Benchmark for Sr3AlSb3 (Cmce)

Lattice thermal conductivity at 300 K. Calculations give 1.53 W/(m K) with Boltzmann equation in r²SCAN+rVV10 and 1.5 W/(m K) with r²SCAN+rVV10. Measurements give 1.1 W/(m K) (thermal conductivity, polycrystal, 297 K, less the electrons' part).